La4CoAg2 in C2/m, No. 12, at 4 GPa
functional: PBEsol
D(E) averaged from about 0.2 eV below to about 0.2 eV above EF: 0.948 states/eV per atom

MoRu4Al3 in Cmmm, Cmmm order with 42% unlike pairs
functional: PBEsol
remark: doubtful: it relaxed to a cell whose proportions differ from the given one's by over 8%
calculated electronic band gap: 0.00 eV

Ti2Al7 in Fmmm
functional: SevenNet-l3i5 (machine-learned potential)
lowest optical phonon frequency at Γ (imaginary shown as negative): 92.50 cm-1

Hf5C4Se in R-3m, No. 166
functional: HSE06
calculated electronic band gap: 0.00 eV

HfV3O8 in C2/m
functional: PET-OMat-S (machine-learned potential)
incompressibility: 219 GPa

C6H4N2O in P2_1/c, No. 14, at 1 GPa
functional: HSE06+D3
longest O bond length in the first coordination shell: 1.284 Å
volume strain εV: -5.929 %

MgNb2C in R3m, No. 160
functional: r2SCAN
incompressibility: 131 GPa

UReB3 in P6_3/mmc, No. 194, +3.6% biaxial strain in the (0001) plane
functional: PBEsol
cell volume per atom: 11.8 Å³/atom
measured: unstrained UReB3 (P63/mmc): volume 11.40 Å³/atom (diffraction)

HfTaSnSe6 in Cm, No. 8, at 1.5 GPa
functional: r2SCAN+D3(BJ)
D(E) averaged from about 0.2 eV below to about 0.2 eV above EF: 0.227 states/eV per atom

TaSiGe in P3_112, No. 151, -2.4% uniaxial strain along [0001]
functional: LDA
D(E) averaged from about 0.2 eV below to about 0.2 eV above EF: 0.337 states/eV per atom

C14H9I in Pnma, No. 62, at 3 GPa
functional: LDA
calculated electronic band gap: 2.23 eV

RbEuSe2 in R-3m, No. 166
functional: SevenNet-0 (machine-learned potential)
enthalpy of formation: -1.49 eV atom⁻¹